Simulation summary

HSE06 gives Cu1 O6 V2 [P-1] a largest spin moment on one atom of 0.733 μB. In experiments on it, the ordered moment is 0.7 μB (triclinic, for Cu, 0 K, powder neutron diffraction with NMR extrapolation).
r2SCAN predicts that Ga7 N4 P2 Sb1 [R3m] has a formation energy of -0.22 eV/atom.
LDA predicts that Pt1 Si2 [Pnnm] has a density of states within about 0.2 eV of the Fermi level of 0.343 states/eV per atom.
HSEsol gives Ni1 Pt7 [Fm-3m] (remark: doubtful: the run may have ended in a false, metastable or unconverged electronic or spin state) a density of states within about 0.2 eV of the Fermi level of 0.743 states/eV per atom, a spin polarisation near the Fermi level of -45.50 % and a largest spin moment on one atom of 1.258 μB.